Simulation summary

Sn3Ge5Si4 (P3m1) by DFT (r2SCAN) -> calculated E_gap (HOMO-LUMO) 0.000 eV
PdNi2 (P-3m1), (10-10) surface, 4.6 Å film by DFT (PBE) (remark: doubtful) -> specific surface energy 1.80 J m⁻²
ZrHfCN (#160) by MACE-MPA-0 (machine-learned potential) -> heat of formation -1.43 eV/atom
NaLiCu2O4 (P-1) by LDA+U (remark: doubtful: it relaxed to a cell whose proportions differ from the given one's by over 8%) -> mh* (harmonic average over directions) 1.952 m_e
Zr₃CN (#161), S atom occupying a C lattice site (S_C), substitution level 1/6 by r2SCAN+D3(BJ)-ATM -> density of states within about 0.4 eV of the Fermi energy 0.539 states/eV per atom
CuCo (#164) by LDA (VWN) -> density of states within about 0.2 eV of the Fermi energy 0.634 states/eV per atom, Fermi velocity averaged over the Fermi surface 4.154 10⁵ m/s, spin polarisation near the Fermi level -45.40 %, largest on-site spin moment 1.559 Bohr magnetons
AlB2-type HfB2 (P6/mmm) by DFT (PBEsol) -> ρ0λ along c 22.99 10⁻¹⁶ Ω m²
(101)-oriented Pt₃Co₂Rh surface (#123), slab thickness = 5.3 Å by DFT (PBE) -> average nearest-neighbor distance ⟨dNN⟩ 2.481 angstrom, separation of the film's two opposite outermost atomic planes 4.023 angstrom, minimum nearest-neighbour distance 2.245 angstrom
TiO₂ (#154) by rigid-ion Morse (force field) -> cell volume per atom 19.2 Å³/atom; vs observed: TiO2 (P42/mnm): volume 10.39 Å³/atom (300 K, diffraction)
Co (Fm-3m) by DFT (PBEsol) -> cell parameter a 3.476 angstrom, density 9.319 g/cm3, average nearest-neighbor distance ⟨dNN⟩ 2.458 angstrom, minimum nearest-neighbour distance 2.458 angstrom; vs observed: a = 3.561 Å (cubic), density 8.8 g/cm³ (fcc, 298 K)
(112̄0)-oriented hexagonal CdTe surface, slab thickness = 9.2 Å by PBE0@PBE -> calculated smallest direct gap 2.972 eV; vs observed: CdTe (P63mc): band gap 1.47 eV (film, UV-Vis absorption)
GeIn₂Te₄, neutral missing Te atom (v_Te) (6-fold site) in a sheet, simulation box of 28 atoms by DFT (r2SCAN) -> separation of the outermost nuclei along the surface normal 10.95 angstrom
Sr2ZrSnO6 (C2/m) by MACE-MPA-0+D3(BJ) (machine-learned potential) -> heat of formation -3.02 eV/atom
(100)-oriented PbBr₂ surface (#136), slab thickness = 7.0 Å by DFT (PBEsol) -> average nearest-neighbor distance ⟨dNN⟩ 2.835 angstrom, separation of the film's two opposite outermost atomic planes 5.418 angstrom, minimum nearest-neighbour distance 2.801 angstrom
(100)-oriented Ta₃Ga₂ surface (#127), slab thickness = 6.8 Å by RPBE -> work function Φ 4.17 eV
(110)-oriented CoNaRb₂F₆ surface (#225), slab thickness = 6.1 Å by rSCAN -> calculated electronic band gap 0.97 eV
PtKRbCl₆ (#216) by DFT (PBEsol) -> average ε∞ 3.397, long-wavelength index of refraction (isotropic average) 1.843, optical anisotropy Δn (ne − no) 0.000
Sn₄Cu₃Au (#12), Cd atom occupying an Au lattice site (Cd_Au), substitution level 1/4 by DFT (LDA) (remark: doubtful: it includes the strain energy of another functional's geometry) -> substitution energy 0.88 eV
(010)-oriented monoclinic ZrO₂ surface, slab thickness = 5.2 Å by DFT (r2SCAN) (remark: doubtful: it includes the strain energy of another functional's geometry) -> specific surface energy 2.48 J m⁻²; vs observed: ZrO2 (monoclinic, P21/c): mean surface energy 2.9 J/m² (surface enthalpy, hydrated surface, averaged over facets, calorimetry on nanoparticles)
Al₃PAs₂ (#21), neutral missing As atom (v_As) (site 2 of 3), simulation box of 24 atoms by DFT (PBE) -> average outward displacement of the defect's nearest neighbors -0.224 angstrom, maximum host-atom displacement 0.331 angstrom
ordered Sn₀.₂₅Si₀.₂₅Ge₀.₅ (#122) by HSE06@PBE -> calculated smallest direct gap 1.029 eV
Co₃VN (#221) by WC -> net spin moment 0.89 μB per atom
Al₄Cu₃ (#12) by DFT (r2SCAN) -> calculated electronic band gap 0.00 eV
(112̄0)-oriented Sn₂KAsBr₂ surface (#187), slab thickness = 8.3 Å by DFT (PBE) -> VBM depth below vacuum 4.13 eV
ordered GaSe₀.₂₅S₀.₇₅ (#156) by DFT (r2SCAN) -> calculated widest band gap in the vicinity of the Fermi level 1.716 eV, calculated E_gap (HOMO-LUMO) 1.716 eV
ordered Hf₀.₂₅Zr₀.₇₅O₂ (#121), neutral interstitial H (Hᵢ), simulation box of 24 atoms by DFT (r2SCAN) -> maximum host-atom displacement 0.499 angstrom
ordered Cs₂PbSn₀.₅Ge₀.₅I₆ (#6) by DFT (LDA) -> density 5.520 g/cm3, average nearest-neighbor distance ⟨dNN⟩ 3.193 angstrom, cell parameter a 10.19 angstrom, length of lattice vector b 4.576 angstrom, unit-cell edge length c 17.17 angstrom, angle β between the conventional lattice vectors a and c 90.00 deg
CdZn3S3Se (Cm), Sb substituting for Se, under +1.6% of biaxial strain in the (001) plane (on the ordered crystal's own axes), 1 in 4 by MACE-MPA-0 (machine-learned potential) -> substitution energy 2.16 eV
ScNi2 (Fd-3m), Co substituting for Ni, 1 in 16 by DFT (PBEsol) -> density of states within about 0.4 eV of the Fermi energy 0.860 states/eV per atom
Ga₂AlIn₃N₆ (#157) by PBE+D3(BJ) -> me* 0.10 m_e
Ge₂Sb₂Se₃S₂ (#8) by DFT (LDA) -> cell volume per atom 23.5 Å³/atom
(112̄0)-oriented trigonal Ti₂C surface (#166), slab thickness = 7.7 Å by DFT (PBE) -> work function Φ 3.12 eV